Compound	Space group	experiment	Functional	Remark	Result
MnOHCl	Pnma	-	r2SCAN+U+rVV10	-	⟨V_Bader⟩(Mn) 10.8 Å³; ⟨V_Bader⟩(O) 15.2 Å³; ⟨V_Bader⟩(H) 2.5 Å³; ⟨V_Bader⟩(Cl) 27.7 Å³
Zn3Nd	Pnma	-	r²SCAN	-	Nd 5d partial density of states at the Fermi level per eV per Nd atom 1.21; Zn 3d partial density of states at the Fermi level per eV per Zn atom 0.010
Ni2Ca2Sr	C2/c	-	r²SCAN	-	E_f 0.04 eV/atom
RhHfGe2	Pbam	-	r²SCAN	-	ρλ along the worst axis 36.2 ×10⁻¹⁶ Ω m²
Ga2Pd4La3	C2/m	-	r²SCAN	metallic, and in good metals electrons carry most of the heat	K/μ 6.02; P-wave velocity VP 3.51 km/s; transverse sound velocity 1.29 km/s; average elastic wave velocity vm 1.47 km/s; Debye temp. 156 K; minimum phonon thermal conductivity 0.43 W/m·K
C5H9N3O2	P21/c	-	r2SCAN + SOC	-	spin splitting of the valence band 0.00 meV; valence-band linear Rashba/Dresselhaus spin-splitting coefficient 0.00 eV Å; spin splitting ΔCB 0.00 meV; spin-splitting strength α in the conduction band 0.00 eV Å
Al2Zr5Sb	I4/mcm	-	r²SCAN	-	Sb 5p electron count per atom (filled states) 3.6; band center ε_5p − EF of occupied Sb states -3.49 eV
GaPbIO6	P312	-	HSE	-	calculated minimum vertical gap between the valence and conduction bands 3.52 eV; calculated fundamental gap including spin–orbit effects 3.03 eV; calculated spin-orbit-corrected direct band-gap energy 3.34 eV
GaAgBa4S6	P21/c	-	r2SCAN+rVV10 shifted to the HSE06 gap	-	refractive index at 589 nm normal to the ab plane 2.35; refractive index at 589 nm for light polarized along b 2.36; RI at 589 nm (along a) 2.41
Y2Sb2O	C2/m	-	r2SCAN+rVV10	-	CIELAB lightness L* 67; a* coordinate in CIELAB color space -1; yellowness (b*) -2; C* (CIELAB color) 2
Na2C6O4Br2·4H2O	P-1	-	r2SCAN+rVV10	-	stiffness coefficient c45 0.3 GPa; stiffness coefficient c46 -1.6 GPa; stiffness coefficient c56 -0.3 GPa
PuPoO4	I41/amd	-	HSE	-	calculated minimum vertical gap between the valence and conduction bands 2.75 eV
Ca2Rh3Ga	R-3m	-	r²SCAN	-	hyperbolic spectral bandwidth Δ(ħω) 0.00 eV; mean imaginary dielectric constant ε₂ due to interband transitions at wavelengths of 800 to 2500 nm 42
Zn2Rh3Ge2	R-3m	-	r²SCAN	-	hyperbolic spectral bandwidth Δ(ħω) 0.00 eV; mean imaginary dielectric constant ε₂ due to interband transitions at wavelengths of 800 to 2500 nm 22
Pt9V2Sc	P4/mmm	-	r2SCAN + SOC	-	V orbital moment for magnetization along the c axis 0.024 μB; orbital magnetic moment of vanadium with spins along the a axis 0.015 μB
YbKP2O7	P21/c	-	r²SCAN	-	magnetic moment on the ytterbium atom 0.95 μB
CuCoSc2	Fm-3m	-	r²SCAN	-	absorption cross section per unit volume of a small sphere in water from 400 to 700 nm 21 μm²/μm³; absorption cross section per unit volume of a small sphere in water from 700 to 1350 nm 7.1 μm²/μm³
CrLiGeTe3	P21/m	-	r2SCAN+rVV10	-	hole eff. mass (2° from a) 0.40 mₑ; mh* along b 1.0 mₑ; effective mass of holes at 2° to the ab-plane normal 2.0 mₑ
Rh2Pt8Sn	C2/m	-	r²SCAN	-	size of the spin moment per rhodium atom with spin-orbit interaction included 0.60 μB; size of the spin moment per platinum atom with spin-orbit interaction included 0.14 μB; net spin moment μS from a spin-orbit calculation 2.22 μB per formula unit
Al2Ba3F12	Pnnm	-	r²SCAN	-	hull distance 0.0 meV per atom; crystal binding energy relative to isolated atoms 5.51 eV/atom; mass density 4.83 g/cm3
PuCa2LiTe4	P2/m	-	HSE	-	calculated band-gap energy 1.43 eV
ScSnMoO6	P42nm	-	r2SCAN+U	-	AFM–PM transition temperature TN 20 K; mean-field transition temperature TMF 31 K; Weiss temperature -32 K; bandwidth of the spin-wave dispersion 17 meV; speed of the fastest magnons 12 km/s; minimum spin-wave velocity 5.2 km/s
BiPd5As	P4/mmm	-	r²SCAN	-	volume per atom 17.1 Å3/atom
Mg3KCs4F12	Im-3m	-	r²SCAN	-	interband ε2 at 0.5 eV 1.5; interband ε2 at 0.75 eV 0.55; interband ε2 at 1 eV 0.33; interband ε2 at 1.25 eV 0.25; interband ε2 at 1.5 eV 0.14; interband ε2 at 2 eV 0.02
ScMnCoP2	I-4m2	-	r²SCAN	-	real part ε1 of the complex permittivity for 633 nm light 5.0; ε2 at 633 nm 14
CrW8	I4/mmm	-	r²SCAN	-	reflectivity (450 nm) 54 %; reflectivity (550 nm) 56 %; reflectivity (633 nm) 58 %; reflectivity (650 nm) 59 %
Zn4AgPt3	Pmmm	-	r²SCAN	-	bare conduction-electron plasma energy Ep 7.15 eV; smallest eigenvalue of the unscreened plasma frequency tensor 5.95 eV; energy of the lowest plasmon mode 17.37 eV; plasmonic figure of merit −ε′/ε″ at 633 nm 0.76; αs (opaque sample) 29 %; daylight transmittance of a 10 nm film 38 %
RuZrBa3O7	I4mm	-	r²SCAN	-	magnetic moment 0.00 μB per atom
KMgCl3·6H2O	C2/c	KMgCl3(H2O)6 (carnallite, Pnna): density 1.6 g/cm³ (298 K)	r²SCAN	-	hull distance 0.0 meV per atom; crystal binding energy relative to isolated atoms 3.58 eV/atom; mass density 1.60 g/cm3
PdAu2In2	R-3m	-	r²SCAN	-	E_f -0.27 eV/atom
C2H7N7	Pnma	volume 10.49 Å³/atom (273 K, diffraction)	r2SCAN+rVV10	-	volume per atom 9.6 Å3/atom
V4HgTe8	F-43m	-	r2SCAN+rVV10	-	volume per atom 26.7 Å3/atom